When Fe31RhPd32 (I4/mmm) is calculated with r2SCAN, the bulk modulus K is 176 GPa.
In the lab, Mg2TiO4 (cubic inverse spinel, Fd-3m) shows a bulk modulus of 166 GPa (powder, 300 K, high-pressure XRD). When ordered inverse spinel dimagnesium titanate is calculated with r2SCAN, the bulk modulus K is 160 GPa.
We ran r2SCAN on NiAl31O48 (P1) and found that its magnetic moment is 0.0 μB per atom.
When Ta11Ir4 (P42/mnm) is calculated with PBEsol, the modulus of rigidity (G) is 115 GPa and the E-modulus is 302 GPa.
We ran the study of a defect (r²SCAN, against HSE06's band edges) on Co on Ga's site in CuZn2GaTe4 (I-42m) and found that its E_form (mid-gap Fermi level, growth conditions favoring the defect) is 0.10 eV.
We ran the study of adsorption in HSE06 (starting from r²SCAN's structures) on Li3Pt3As2 (110) (Cmcm) and found that its HSE06 ΔE_ads(H) is -0.59 eV, its HSE06 ΔE_ads(S) is -1.234 eV and its HSE06 adsorption energy of H relative to that of S is 0.64 eV.
When L12 ZrPt3 (111) (Pm-3m) is calculated with r2SCAN, the *CO adsorption energy ΔE from r2SCAN is -1.784 eV.
In experiments on Bi2WO6 (Pca21), the density is 9.5 g/cm³. When Bi2WO6 (C2/m) is calculated with r2SCAN, the crystallographic density Dx is 9.31 g/cm3, the energy above the lowest-energy combination of other phases is 22 meV per atom and the cohesive energy is 5.11 eV/atom.
When La2Pd3Sn5 (101) (Ibam) is calculated with r2SCAN (remark: on (101), S next to La and Sn, H to La and Pd), the r2SCAN dissociative adsorption energy of H2S (adjacent fragments) is -0.89 eV.
When Yb2Te5O13 (P-1) is calculated with r²SCAN+D4 (remark: the magnetic order is undecided), the maximum on-site magnetic moment is 0.94 μ_B and the magnetisation μ0M is 0.08 T.
When Ir at infinite dilution in MgSi (P21/m) is calculated with r2SCAN, the Ir solution energy E_sol is -1.45 eV, the Ir solution enthalpy at saturation is 0.51 eV and the relaxation volume of the Ir solute is 1.9 Å³.
In the lab, Cu2MgSnS4 (I-42m) shows a band gap of 1.6 eV. We ran r²SCANh on stannite copper magnesium tin sulfide and found that its calculated minimum direct energy gap is 1.37 eV, its calculated band-gap energy (incl. SOC) is 1.35 eV, its crystallographic density Dx is 4.02 g/cm3 and its energy above the lowest-energy combination of other phases is -2 meV per atom.
We ran r2SCAN on Ta4MoC4 (I4/m) and found that its formation energy per atom is -0.6 eV/atom.
We ran r2SCAN on YSc2S4 (C2/m) and found that its calculated energy gap is 0.0 eV.
We ran r2SCAN on HfAsS (Immm) and found that its crystallographic density Dx is 8.38 g/cm3, its energy above the lowest-energy combination of other phases is -21 meV per atom, its cohesive energy is 5.43 eV/atom and its total DOS at the Fermi energy is 0.17 per eV per atom.
When LiNb4S8 (R3m) is calculated with r2SCAN, the crystallographic density Dx is 4.18 g/cm3, the energy above the lowest-energy combination of other phases is 40 meV per atom, the cohesive energy is 5.20 eV/atom and the total DOS at the Fermi energy is 0.44 per eV per atom.
We ran HSE06 on Cs2GeTe3O12 (R-3m) and found that its calculated energy gap is 2.4 eV.
We ran RPBE on Sc2FeIr5B2 (311) (P4/mbm) and found that its energy of hydrogen adsorption with the revised Perdew–Burke–Ernzerhof (RPBE) functional is -0.86 eV, its energy of oxygen adsorption with the revised Perdew–Burke–Ernzerhof (RPBE) functional is -1.13 eV and its hydrogen adsorption energy minus oxygen adsorption energy calculated with the RPBE functional is 0.27 eV.
We ran r2SCAN on Cu2Al3 (P-3m1) and found that its crystallographic density Dx is 4.75 g/cm3, its energy above the lowest-energy combination of other phases is 29 meV per atom, its cohesive energy is 3.91 eV/atom and its total DOS at the Fermi energy is 0.19 per eV per atom.
We ran r²SCAN+rVV10 on CdIn4Sb4S (R3m) and found that its cell volume per atom is 33 Å3/atom.
When Ba2LaInSe5 (Cmc21) is calculated with r²SCAN+rVV10, the cell volume per atom is 31 Å3/atom.
When WN2 (P6422) is calculated with HSEsol, the formation energy per atom is -0.1 eV/atom.
When Ti2P5O16 (P2/c) is calculated with r2SCAN, the modulus of rigidity (G) is 36 GPa and the E-modulus is 82 GPa.
We ran r2SCAN on PrHfPd6 (112) (P4/mmm) (slab: large) and found that its hydrogen adsorption energy calculated with the r²SCAN functional is -0.83 eV, its nitrogen adsorption energy calculated with the r²SCAN functional is 0.39 eV and its difference in adsorption energies (H minus N) at the r²SCAN level is -1.219 eV.
We ran r2SCAN on Heusler Co2MnGa (Fm-3m) and found that its modulus of rigidity (G) is 103 GPa and its E-modulus is 261 GPa.
When Be7FeAl8Si8N24 (P1) is calculated with r2SCAN, the formation energy per atom is -1.4 eV/atom.
When the (10-11) surface of La5Ge3 (P63/mcm) is calculated with PBEsol, the E_surf is 0.9 J/m².
We ran r2SCAN on Mn2FeSi (100) (F-43m) and found that its E_surf is 2.1 J/m².
We ran r2SCAN on interstitial F in Mg2Pt6B (P4/mmm) and found that its F binding energy (one added atom) is 2.42 eV, its effective volume of one added fluorine atom is 9.6 Å³ and its M_tot(host cell + one F atom) − M_tot(host cell) is 0.00 μ_B.
When interstitial Br in MgCdO2 (R-3m) is calculated with r2SCAN (remark: with one O atom pushed out of its site), the effective volume of one added bromine atom is 38.8 Å³.
When a neutral In vacancy in Y2InN (Cmcm) is calculated with r2SCAN, the change in total supercell magnetisation on introducing a vacancy is -0.35 μ_B.
When Ca7VMo8O32 (P1) is calculated with r²SCANh (remark: the magnetic order is undecided), the magnetic moment is 0.1 μB per atom.